First-principles data

With GGA-PBEsol, we obtain for YB<sub>6</sub> (yttrium hexaboride) (Pm-3m) a bulk modulus of 178 GPa. As measured, YB6 (Pm-3m) has a bulk modulus of 165.9 GPa (cubic CaB6-type, 300 K, synchrotron X-ray diffraction in diamond anvil cell).
With MACE-MPA-0 (machine-learned potential), we obtain for BaNbAsO6 (P312) a bulk modulus of 89 GPa.
Calculations on Sn<sub>3</sub>Si<sub>4</sub>Ge<sub>7</sub> (R3m) (ordered, space group R3m, 29% unlike pairs) with GFN1-xTB (tight binding) yield a bulk modulus of 66 GPa.
With MACE-MPA-0 (machine-learned potential), we obtain for Ag3Zn3Sn2 (Pm) a bulk modulus of 52 GPa.
With PET-OMAD-S (machine-learned potential), we obtain for TiNbN<sub>2</sub> (R3m) a bulk modulus of 216 GPa.
Calculations on Cu3Au-type Zn<sub>3</sub>Ti with SevenNet-l3i5 (machine-learned potential) yield a bulk modulus of 101 GPa.
With r2SCAN meta-GGA, we obtain for L12 Ir<sub>3</sub>Ta a bulk modulus of 339 GPa.
With MACE-MPA-0 (machine-learned potential), we obtain for Zr<sub>3</sub>GeSn<sub>2</sub> (Cm) a bulk modulus of 100 GPa.
With PET-OMat-S (machine-learned potential), we obtain for Sn<sub>3</sub>Hf<sub>3</sub>N<sub>8</sub> (R-3m) a bulk modulus of 180 GPa.
Calculations on rocksalt germanium monoselenide (Fm-3m) with GGA-PBE yield a bulk modulus of 58 GPa. In the lab, GeSe (Pnma) shows a bulk modulus of 37.9 GPa.
With MACE-MPA-0 (machine-learned potential), we obtain for TaLi<sub>5</sub>S<sub>5</sub> (C2/m) a bulk modulus of 45 GPa.
With r2SCAN meta-GGA, we obtain for Cd<sub>5</sub>S<sub>3</sub>Se<sub>2</sub> (I-4m2) a bulk modulus of 57 GPa.